Computed values

At the r2SCAN level, cubic Li2MgGa intermetallic [F-43m] shows a lowest of the three principal plasma energies of 6.42 eV, a ratio of the two largest principal plasma energies (smaller/larger) of 1, an integrated solar absorptance A_sol of an optically flat surface of 32 %, a visible light transmittance of a film 10 nm thick of 39 %, a −ε′/ε″ (633 nm) of 0.00 and a reflectance (633 nm) of 14 %.

According to r2SCAN+rVV10, orthorhombic Bi4S3Se3 [Pmc2_1] has a volume of 26.6 Å³ per atom.

At the r2SCAN level, monoclinic As2Hg2PSb [P2_1] shows a magnetic moment per atom of 0.00 μB per atom.

According to r2SCAN, tetragonal magnesium gallium nitride Mg6Ga2N [P4/mmm] has a theoretical bandgap energy of 0.00 eV.

According to r2SCAN, tetragonal copper gold beryllium telluride Cu4Au2Be2Te3(110) [P-4m2] (remark: perhaps lowered by a distortion) has a γ_surf of 0.56 J/m².

According to Boltzmann equation in the hybrid HSE06, rhombohedral B2CrNdO6 [R-3] (temperature: 300) (remark: without scattering by spins) has an average lattice thermal conductivity at 300 K (HSE06) of 6.1 W/(m·K), a lattice thermal conductivity along the least conductive direction at 300 K (BTE, HSE06) of 5.06 W/(m·K) and a ratio of maximum to minimum directional lattice thermal conductivity at 300 K from the Boltzmann transport equation with HSE06 of 1.30.

According to strained cells' stresses (r2SCAN), hexagonal lutetium silver magnesium telluride LuAgMgTe3 [P6_3mc] (temperature: 600, bands: hse06, carriers: electrons, doping: 19) has a longitudinal modulus used as AMSET input of 64 GPa.

At the r2SCAN, with independent particles level, cubic NbNi2Zn intermetallic [Fm-3m] (gap: HSE06) shows an absorber thickness for OD = 3 at λ = 193 nm of 60 nm, a film n at 193 nm of 1.44 and an imaginary refractive index k of the film at 193 nm of 1.84.

According to r2SCAN, at 300 K with vibrations, CaIr6Si4 [P-6m2] has a phonon-corrected volume V at 300 K from the r2SCAN meta-GGA of 14.77 Å³ per atom.

At the r2SCAN level, trigonal zirconium oxide Zr2O [P-31m] (spin-orbit: if heavy) shows a r2SCAN square-wire resistivity ρ (w = 8 nm, T = 300 K, any SOC correction included) of 40.6 micro-ohm cm.

At the r2SCAN+U level, orthorhombic barium nickel oxide BaNiO2 [Cmcm] (temperature: 300) shows a lattice thermal conductivity along the most conductive direction at 300 K (BTE, r2SCAN+U) of 12.10 W/(m·K), a κl,avg (300 K, isotopically pure, BTE, r²SCAN+U) of 6.09 W/(m·K), a r2SCAN+U BTE 4ph share of heat-carrying phonon scattering at T = 300 K of 14.7 %, a mean free path at which the normalized cumulative κph reaches 0.5 at 300 K in r²SCAN+U BTE calculations of 8.9 nm, a κL along a at 300 K (BTE, r2SCAN+U) of 2.67 W/(m·K) and a b-axis κL at 300 K from the phonon BTE with r2SCAN+U of 2.73 W/(m·K).

According to r2SCAN, C40 NbSi2 [P6222] has a mass per unit volume of 5.67 g/cm3, a cohesion energy of 5.79 eV atom⁻¹ and a density of states at the Fermi level of 0.34 per eV per atom. In experiments on it, the density is 5.7 g/cm³ (X-ray).

At the r2SCAN level, triclinic tin tungsten oxide Sn4WO11(100) [P-1] shows a γ_surf of 0.84 J/m².

At the r2SCAN level, Tb4Ga2O9 [P21/c] shows a shear modulus of 66 GPa and a Young's modulus of 167 GPa.

At the r2SCAN level, orthorhombic yttrium copper antimonide Y4CuSb4 [Pnma] (no spin) shows a volume of 27.4 Å³ per atom.

At the r2SCAN level, rhombohedral As2Au3Pt9Sb14Y3Zr9 [R3] shows a formation energy from the elements of -0.90 eV atom⁻¹.

At the Boltzmann equation in r2SCAN+rVV10 level, tetragonal magnesium beryllium selenide MgBeSe2 [I-42d] (temperature: 300) shows an average lattice thermal conductivity at 300 K (r2SCAN+rVV10) of 18.5 W/(m·K), a smallest principal value of the lattice thermal conductivity tensor at 300 K from the Boltzmann transport equation with r²SCAN of 16.98 W/(m·K), a r2SCAN Boltzmann-transport lattice thermal conductivity anisotropy (highest/lowest direction) at 300 K of 1.14, a r2SCAN Boltzmann-equation mean phonon linewidth relative to frequency at 300 K of 0.59 % and a relative coherence contribution to the lattice thermal conductivity at 300 K (BTE, r2SCAN) of 0.80 %.

At the r2SCAN+U level, triclinic Ba2CuO6Te [P-1] shows a volume of 14.2 Å³ per atom. Experiment gives Ba2CuO6Te (I4/m) a volume of 13.50 Å³/atom (diffraction).

At the r2SCAN level, orthorhombic GaH4NO4Si [Pna2_1] shows an electron DOS mass of 0.46 m_e, a valence-band DOS effective mass of 20.73 m_e, a minimum CB to CB+1 separation ΔE_min around the CBM of 1.54 eV, a smallest principal value of the conduction-band effective mass tensor of 0.45 m_e, a m*e along the heaviest axis of 0.47 m_e and a splitting between the spin-up and spin-down conduction band minima of 0.00 eV.

At the HSEsol level, orthorhombic BrCaCl4K [Pna2_1] shows a theoretical bandgap energy of 3.56 eV.

According to r2SCAN, monoclinic AgAl4Ga3S12Tl2 [P2_1] (temperature: 300) has a κL along c at 300 K (r2SCAN-BTE) of 0.36 W/(m·K).

According to HSE06, triclinic Al6(C3H8N6)F20·2H2O [P1] has a theoretical bandgap energy of 5.85 eV.

At the Boltzmann equation in r2SCAN+U level, Na2PbNiO4 [P2/m] (remark: without scattering by spins) shows a ratio of maximum to minimum directional lattice thermal conductivity at 300 K from the Boltzmann transport equation with r2SCAN+U of 2.08, a smallest principal value of the lattice thermal conductivity tensor at 300 K from the Boltzmann transport equation with r²SCAN+U of 3.56 W/(m·K) and an isotropically averaged lattice contribution to the thermal conductivity at 300 K (DFT+U, r2SCAN functional) of 5.70 W/(m·K).

At the r2SCAN level, tetragonal B2MgO4 [I-4] (temperature: 300) shows a κL along c at 300 K (r2SCAN-BTE) of 7.06 W/(m·K).

According to r2SCAN, orthorhombic tantalum aluminum silicide TaAlSi(151) [Cmcm] has a γ_surf of 1.78 J/m².

According to r2SCAN, Ti2TaWC4 [P2/m] has a bulk modulus of 310 GPa.

At the r2SCAN level, rhombohedral chromium technetium carbide Cr3Tc2C4 [R3m] shows a shear modulus of 216 GPa and a Young's modulus of 536 GPa.

According to the Bethe-Salpeter equation (on r2SCAN's bands), orthorhombic barium copper oxide BaCu2O4 [Fmmm] has a BSE binding energy of the lowest singlet exciton of 1.502 eV, an energy of the first bright exciton relative to the lowest singlet exciton of 966 meV, an E(first non-dark singlet) − E(S1) of 966 meV, a total oscillator strength f_tot of the first bright exciton of 0.46 per nm³, a f_osc (first bright exciton, optimal polarization) of 1.4 per nm³ and a singlet–triplet exchange splitting of the lowest exciton of 607.4 meV.

At the PBEsol level, the (111) surface plane of tetragonal Ta5VRe4 intermetallic [P4/mmm] shows a γ_surf of 3.41 J/m².

According to r2SCANh, of the electrons alone, at long wavelengths, tetragonal O14SeSi4Sm8Te5 [I4_1/amd] has a refractive index n of 2.401 and a birefringence of 0.031.

At the r2SCAN level, MgPtSi6 [R-3] shows a magnetic moment per atom of 0.00 μB per atom.

At the r2SCAN+rVV10 level, tetragonal barium oxide Ba10O9 [P4/mmm] shows a shear modulus of 33 GPa and a Young's modulus of 86 GPa.